First-principles data

compound; symmetry; case; method; remark; result; observed
chalcopyrite magnesium silicon phosphide; -; -; rev-vdW-DF2; -; volume 21 Å³/atom; volume 20.65 Å³/atom (diffraction)
Sr2ZrSnO6; P4/mmm; -; rigid-ion Morse (force field); -; energy relative to the Amm2 structure 0.00 meV/atom; -
InGa3Se2S2; P3m1; +2% biaxial strain in the (0001) plane; LDA; -; "hole mass (harmonic mean over directions) 0.163 m_e; energy relative to the unstrained cell 6.621 meV/atom; mean in-plane stress, positive in tension 2.212 GPa"; -
trigonal Br₂ClK₃; No. 156; ordering with P3m1 symmetry, 12% of pairs unlike; PBEsol; -; "density 2.570 g/cm³; mean distance to the nearest neighbour 3.224 Å; lattice constant a 4.428 Å; lattice constant c 23.78 Å"; -
Cs4PdNiAs4; C2/m; -; WC; -; formation energy -0.6 eV/atom; -
AlMo; P3m1; -; PET-OMAD-S (machine-learned potential); -; volume 15 Å³/atom; -
Au4OS; P-43m; -; PBEsol; doubtful; formation energy 0.0 eV/atom; -
AlB3N4; Pmm2; at 4 GPa; GFN1-xTB (tight binding); -; calculated smallest direct gap 1.250 eV; -